| Crystal | Symmetry | Case | Functional | Remark | Result | observed |
|---|---|---|---|---|---|---|
| ordered Si$_{0.5}$Ge$_{0.5}$ | #187 | - | PET-MAD-S 1.6 (machine-learned potential) | - | formation enthalpy 0.02 eV atom⁻¹ | - |
| SiC3 | Cm | - | GFN1-xTB (tight binding) | - | ΔH$_{mix}$ from the C2/m end members Si and C 757.2 meV per atom | - |
| Ge1 Sb2 Se2 Te2 | #160 | - | HSEsol | - | calculated minimum direct band gap 0.621 eV | - |
| Ba2N | R-3m | (11-20) surface, 7.9 Å film | r²SCAN | - | DOS near E$_F$ (about ±0.2 eV) 0.457 states/eV per atom | - |
| ordered BaTe$_{0.5}$Se$_{0.5}$ | #123 | - | MACE-MPA-0+D3(BJ) (machine-learned potential) | - | average volume per atom 39.4 Å^3/atom | - |
| Fe1 Ni1 | #187 | (11$\bar{2}$0) surface plane, 7.4 Å thick film | LDA | - | magnetic moment 1.65 Bohr magnetons per atom | - |
| BiAsO$_4$ (bismuth arsenate) | #88 | (001) surface plane, 5.8 Å thick film | PBEsol | - | surface formation energy 0.53 J m⁻² | - |
| zinc-blende ZnS | - | $\mathrm{Va_{Zn}}^{×}$ center, 32 atoms per supercell | PBE+D3(BJ) | doubtful: the moment doesn't fit the electron count, so bands are partly filled on this k-mesh | net spin magnetic moment per cell 0.888 μ_B; largest atomic spin magnetic moment 0.086 μ_B | - |
| Nb1 O4 Ti1 | #65 | (100) surface plane, 10.0 Å thick film | PBE | - | mean nearest-neighbour distance 1.932 angstrom; slab thickness between the outermost nuclei 9.184 angstrom; shortest nearest-neighbor distance 1.829 angstrom | - |
| rock-salt nickel oxide | - | (110) surface plane, 8.7 Å thick film | PBEsol | doubtful: the cells may be in different spin or electronic states, so their differences needn't come from the stated change | DOS near E$_F$ (about ±0.2 eV) 0.789 states/eV per atom; spin polarization ratio near the Fermi energy 9.41 %; largest atomic spin magnetic moment 1.037 μ_B | - |
| Co1 Ni2 Ru1 Si8 | #123 | $\mathrm{Al_{Ni}}$ center, 1 out of 4 | PET-OMat-S (machine-learned potential) | - | substitution energy E$_{sub}$ 2.02 eV | - |
| C1 Hf1 N2 Zr2 | #44 | $\mathrm{Cl_{N}}$ center (site 1 of 2), dopant: Cl, 25% | revTPSS | - | DOS near E$_F$ (about ±0.4 eV) 0.286 states/eV per atom | - |
| face-centered cubic palladium | - | - | r²SCAN | - | B$_0$ 188 GPa | bulk modulus 189 GPa (isothermal) |
| Al1 C1 In1 Te1 | #160 | (11$\bar{2}$0) surface plane, 3.9 Å thick film | HSE06@PBE | - | electron affinity (EA) 3.36 eV | - |
| MoNiSi | - | (110) film, about 10 Å thick (on the ordered crystal's own axes) | PW91 | - | magnetic moment 0.28 Bohr magnetons per atom | - |
| FeB-type titanium monosilicide | - | (001) surface plane, 5.0 Å thick film | PBE | - | mean nearest-neighbour distance 2.472 angstrom; slab thickness between the outermost nuclei 4.344 angstrom; shortest nearest-neighbor distance 2.386 angstrom | - |
| Al2 Co1 | #139 | - | PBE | without LO-TO splitting | highest-frequency Γ mode without LO–TO splitting 453 cm⁻¹ | - |
| S1 Se2 Zn3 | #36 | (100) surface plane, 5.9 Å thick film | LDA | doubtful: it includes the strain energy of another functional's geometry | surface formation energy 0.54 J m⁻² | - |
| α-germanium monosulfide | - | 2D sheet, 2L | LDA | - | electron affinity (EA) 3.77 eV | GeS (Pnma): electron affinity 4.11 eV (photoemission ionisation energy minus band gap) |
| LaHg2 | P6/mmm | (11-20) surface, 7.5 Å film | LDA | - | surface formation energy 1.13 J m⁻² | - |
| ordered In$_{0.5}$Ga$_{0.5}$S$_{0.75}$Se$_{0.25}$ | #156 | $\mathrm{Hg_{In}}$ center (next to 1 In and 3 Se), 1-in-8 doping, with +1.5% equibiaxial strain parallel to (0001) | PBE+D3(BJ) | doubtful | net spin magnetic moment per cell 0.295 μ_B; largest atomic spin magnetic moment 0.013 μ_B | - |
| ZnCdTe2 | P-4m2 | - | MACE-MPA-0 (machine-learned potential) | - | average volume per atom 33.2 Å^3/atom | - |
| α-cristobalite SiO2 | P41212 | - | LDA | - | formation enthalpy -3.00 eV atom⁻¹ | formation enthalpy -909.5 kJ/mol, or -3.142 eV/atom (α-cristobalite, 298 K) |
| Li$_3$Sb (lithium antimonide) | #194 | (11$\bar{2}$0) surface plane, 11.4 Å thick film | PET-OMat-S (machine-learned potential) | - | surface formation energy 0.53 J m⁻² | - |
| Cd1 Lu2 S4 | #141 | $\mathrm{Bi_{Cd}}$ center, 1 out of 4 | PBE | - | substitution energy E$_{sub}$ 1.95 eV | - |
| Cu2 In1 O4 Sc1 | #12 | (010) surface plane, 4.9 Å thick film | PBEsol | - | surface formation energy 1.09 J m⁻² | - |
| ordered Si$_{0.5}$Ge$_{0.25}$Sn$_{0.25}$ | #8 | (010) surface plane, 7.7 Å thick film | PBEsol | - | DOS near E$_F$ (about ±0.2 eV) 0.362 states/eV per atom | - |
| ordered ZnSe$_{0.2}$Te$_{0.8}$ | #44 | (100) surface plane, 4.2 Å thick film | PET-OMat-S (machine-learned potential) | - | surface formation energy 0.18 J m⁻² | - |
| ordered Mg$_{0.5}$Zn$_{0.5}$GeO$_3$ | #146 | - | PBEsol | - | average volume per atom 9.9 Å^3/atom | - |
| ordered Ga$_{0.375}$Al$_{0.625}$Sb$_{0.375}$As$_{0.625}$ | #8 | - | PET-OMat-S+D3(BJ) (machine-learned potential) | - | Voigt–Reuss–Hill shear modulus 34.45 GPa; isotropic Young's modulus in the Voigt–Reuss–Hill (VRH) scheme 87.26 GPa; highest phonon frequency at q = 0 for the cell used in the calculation 360.1 cm⁻¹; mixing enthalpy with respect to Cm Ga$_3$Al$_5$Sb$_8$ and Cm Ga$_3$Al$_5$As$_8$ 29.27 meV per atom; VRH Poisson's ratio 0.266; empirical Vickers hardness estimate 5.203 GPa | - |
| ReFeAs | P-62m | P substituting for As (3-fold site), 1 in 9 | PBE | - | DOS near E$_F$ (about ±0.4 eV) 0.778 states/eV per atom; spin polarization ratio near the Fermi energy 5.14 %; net spin magnetic moment per cell 2.424 μ_B; largest atomic spin magnetic moment 0.355 μ_B | - |
| Cu1 Sb1 Sr1 | #194 | - | WC | - | DOS near E$_F$ (about ±0.4 eV) 0.248 states/eV per atom | - |